HfNbCN (space group P4/mmm) by PBEsol → elastic Debye temperature 625.3 K
NaAg3Li4S4 (space group P-43m) by LDA → elastic constant C44 21.10 GPa, Poisson's ratio (Hill average) 0.338, longitudinal speed of sound in a polycrystal 4.642 km/s, transverse speed of sound in a polycrystal 2.296 km/s, elastic Debye temperature 298.6 K
AlGaAs2 (space group Cm) by PET-OMat-S (machine-learned potential) → volume 23.7 Å³ per atom
Zr3Cu4Si2 (space group P-62m) by PBEsol → density of states within about 0.2 eV of the Fermi level 0.377 states/eV per atom
Sn3Pb3Si2 (space group P3m1), +2% [1-100] uniaxial strain, lateral dimensions fixed by MACE-MPA-0 (machine-learned potential) → energy relative to the unstrained cell 2.428 meV/atom, uniaxial stress, positive in tension 1.136 GPa
SrCuNiAs2 (space group I-4m2) by PBE → volume 18.8 Å³ per atom
ordered In0.75Ga0.25Sb (space group P-43m) by PBEsol (remark: doubtful) → lowest optical phonon at the zone centre (negative if imaginary) 36.33 cm⁻¹
Hf3CN2 (space group P21/m), +2% biaxial strain in the (001) plane, other dimensions held by r2SCAN → density of states within about 0.4 eV of the Fermi level 0.250 states/eV per atom, energy relative to the unstrained cell 18.23 meV/atom, mean in-plane stress, positive in tension 12.15 GPa
NiAs-type MnSe (space group P63/mmc), +0.5% axial strain in the [1-100] direction by PBE → mean transverse strain -0.135 %
MoSe2, sheet by rVV10 → electron affinity 4.06 eV
In2AgZn (space group Fm-3m), lattice parameters set to Mg2AgZn values by PBE → density of states within about 0.2 eV of the Fermi level 0.411 states/eV per atom, mean Fermi velocity 13.60 10⁵ m/s, elastic constant C11 97.24 GPa, elastic constant C12 124.5 GPa, elastic constant C44 11.15 GPa
Al4P3N (space group Amm2) by HSE06 → calculated smallest direct gap 0.424 eV
Ag6SiWO8 (space group R3) by PBE → density 6.440 g/cm³, mean distance to the nearest neighbour 1.904 Å, lattice constant a 9.335 Å, lattice constant c 10.12 Å, mean distance from the W site to its 4 nearest neighbours 1.809 Å
WNbS3Se, freestanding sheet by GFN1-xTB (tight binding) → density of states within about 0.2 eV of the Fermi level 0.748 states/eV per atom
SrCaHfTiO6 (space group F-43m) by PW91 → calculated smallest direct gap 2.526 eV
Pb2MoO5 (space group C2/m), +2% [010] uniaxial strain, lateral dimensions fixed by LDA → hole mass (harmonic mean over directions) 2.291 m_e, energy relative to the unstrained cell 1.885 meV/atom, uniaxial stress, positive in tension 1.844 GPa
Ruddlesden-Popper Sr2TiO4, (110) in-plane biaxial strain of -1% by PW91 → volume 13.7 Å³ per atom [experiment: unstrained Sr2TiO4 (I4/mmm): volume = 13.58 Å³/atom (diffraction)]
B2 NiSi (space group Pm-3m) by PBE → density of states within about 0.2 eV of the Fermi level 0.334 states/eV per atom, mean Fermi velocity 6.679 10⁵ m/s
Nb5Si3 (space group I4/mcm), +1% biaxial strain in the (001) plane by PBE → calculated band gap 0.00 eV [experiment: unstrained Nb5Si3 (I4/mcm): band gap = 0 eV (metallic, no gap)]
WMo2 (space group P-3m1) by EAM (force field) → volume 15.8 Å³ per atom
Sc2InPAs2 (space group P-6m2) by PBEsol → density 4.062 g/cm³, mean distance to the nearest neighbour 2.561 Å, lattice constant a 4.464 Å, lattice constant c 9.131 Å, mean distance from the In site to its 3 nearest neighbours 2.577 Å
LiPdCu (space group Imma) by LAK → calculated band gap 0.00 eV
CoNi3B2 (space group Fmm2) by PBEsol → density of states within about 0.2 eV of the Fermi level 0.729 states/eV per atom, spin polarisation near the Fermi level -15.68 %, largest spin moment on one atom 0.689 μB
Si2As3PO14 (space group P1), +2% biaxial strain in the (001) plane by GLLB-SC → mean electron effective mass 0.54 electron masses
Co2P (space group Fm-3m), on the lattice of Ir2P by PBE → mean Fermi velocity 3.280 10⁵ m/s, largest spin moment on one atom 0.000 μB
zinc-blende ZnS by PBE → lattice constant a 5.445 Å, density 4.009 g/cm³, mean distance to the nearest neighbour 2.358 Å, shortest distance from Zn to its first shell of neighbours 2.358 Å, longest distance from Zn to its first shell of neighbours 2.358 Å [experiment: a = 5.405 Å (zincblende), density = 4 g/cm³ (sphalerite, specific gravity)]
Ga4Al4As7Sb (space group Pm), -3% [001] uniaxial strain, lateral dimensions fixed by PBE+D4 → hole mass (harmonic mean over directions) 0.165 m_e
rock-salt ScP (space group Fm-3m) by r2SCAN+rVV10 (remark: without LO-TO splitting) → highest zone-center phonon frequency 312 cm⁻¹
ZnHgSeTe (space group Pmm2), (001) in-plane biaxial strain of +4.5% by Stillinger-Weber (force field) → volume 29.0 Å³ per atom
Ti2CN (space group R-3m), +6.75% shear strain between [0001] and [11-20] by GFN1-xTB (tight binding) → energy relative to the unstrained cell 15.76 meV/atom, shear stress 7.816 GPa
A15 Nb3Pt, at 8 GPa by PET-OMat-S (machine-learned potential) → volume 16.9 Å³ per atom [experiment: Nb3Pt (Pm-3n) at ambient pressure: volume = 17.16 Å³/atom (diffraction)]
Sc3AuN (space group Pm-3m) by PET-OMat-S (machine-learned potential) → shear modulus (Hill average) 58.29 GPa, Young's modulus (Hill average) 148.8 GPa, elastic constant C11 174.1 GPa, elastic constant C12 79.51 GPa, elastic constant C44 67.02 GPa